Calculated properties

YMgBiSb in P4/nmm by PET-OMat-S (machine-learned potential) -> elastic constant C44 21.88 GPa
Sc3Zn in Pm-3m by PBEsol -> elastic constant C44 43.86 GPa, Poisson's ratio (Voigt–Reuss–Hill average) 0.254, longitudinal wave velocity of the polycrystalline aggregate 5.298 km s⁻¹, polycrystalline transverse sound velocity 3.041 km s⁻¹, Debye temperature (elastic) 368.2 K
GaHf₂Zr₃ in P-6m2 by PET-OMat-S (machine-learned potential) -> elastic constant C44 41.53 GPa
MoP in I4₁md by PET-OMat-S (machine-learned potential) -> elastic constant C44 102.0 GPa, Poisson's ratio (Voigt–Reuss–Hill average) 0.273, longitudinal wave velocity of the polycrystalline aggregate 7.052 km s⁻¹, polycrystalline transverse sound velocity 3.942 km s⁻¹, Debye temperature (elastic) 535.3 K; vs lab value: MoP (hexagonal WC-type, P-6m2): Debye temperature 573 K (single crystal, calorimetric, specific heat)
simple cubic Sn by LDA -> elastic constant C44 6.74 GPa
CaY2CrO6 in R-3 by MACE-MPA-0 (machine-learned potential) -> elastic constant C44 18.07 GPa, Poisson's ratio (Voigt–Reuss–Hill average) 0.346, longitudinal wave velocity of the polycrystalline aggregate 5.786 km s⁻¹, polycrystalline transverse sound velocity 2.805 km s⁻¹, Debye temperature (elastic) 398.6 K
TiN in Fm-3m, on the lattice of InN by RPBE -> elastic constant C44 106.2 GPa
Al₂NP in P3m1 by PBE -> elastic constant C44 48.02 GPa, Poisson's ratio (Voigt–Reuss–Hill average) 0.284, empirical Vickers hardness estimate 8.492 GPa, longitudinal wave velocity of the polycrystalline aggregate 8.326 km s⁻¹, polycrystalline transverse sound velocity 4.573 km s⁻¹, Debye temperature (elastic) 611.7 K
wurtzite InN in P63mc by r2SCAN -> elastic constant C44 50.56 GPa, Poisson's ratio (Voigt–Reuss–Hill average) 0.323, empirical Vickers hardness estimate 8.507 GPa, longitudinal wave velocity of the polycrystalline aggregate 5.600 km s⁻¹, polycrystalline transverse sound velocity 2.866 km s⁻¹, Debye temperature (elastic) 382.6 K; vs lab value: nanoindentation hardness 8.8 GPa (295 K, nanoindentation on the basal faces), Debye temperature 674 K (300 K); InN (P63mc): C44 55 GPa (film, grazing-incidence inelastic x-ray scattering)
ordered W₀.₇₅Mo₀.₂₅Ge₀.₂₅Si₁.₇₅ in I4mm by SevenNet-0 (machine-learned potential) -> elastic constant C44 51.58 GPa
BV in Fm-3m by PBE -> elastic constant C44 100.9 GPa, Poisson's ratio (Voigt–Reuss–Hill average) 0.245, longitudinal wave velocity of the polycrystalline aggregate 8.998 km s⁻¹, polycrystalline transverse sound velocity 5.226 km s⁻¹, Debye temperature (elastic) 806.7 K
Br₄CuLiRb in I-4m2 by PET-OMat-S (machine-learned potential) -> elastic constant C44 4.06 GPa, Poisson's ratio (Voigt–Reuss–Hill average) 0.307, longitudinal wave velocity of the polycrystalline aggregate 2.515 km s⁻¹, polycrystalline transverse sound velocity 1.327 km s⁻¹, Debye temperature (elastic) 133.1 K
AlLiN₄Si₂ in I-4 by PET-OMAD-S+D3(BJ) (machine-learned potential) -> elastic constant C44 178.3 GPa, Poisson's ratio (Voigt–Reuss–Hill average) 0.245, longitudinal wave velocity of the polycrystalline aggregate 10.40 km s⁻¹, polycrystalline transverse sound velocity 6.040 km s⁻¹, Debye temperature (elastic) 943.2 K
Ti2HfCN2 in I4/mmm by PET-OMat-S (machine-learned potential) -> elastic constant C44 149.3 GPa
Cd₂STe₂Zn in P3m1 by PBE -> elastic constant C44 13.46 GPa, Poisson's ratio (Voigt–Reuss–Hill average) 0.373, longitudinal wave velocity of the polycrystalline aggregate 3.240 km s⁻¹, polycrystalline transverse sound velocity 1.460 km s⁻¹, Debye temperature (elastic) 156.6 K
GdYPt2Bi2 in R3m by PET-OMat-S (machine-learned potential) -> elastic constant C44 39.95 GPa, Poisson's ratio (Voigt–Reuss–Hill average) 0.289, longitudinal wave velocity of the polycrystalline aggregate 3.502 km s⁻¹, polycrystalline transverse sound velocity 1.907 km s⁻¹, Debye temperature (elastic) 214.3 K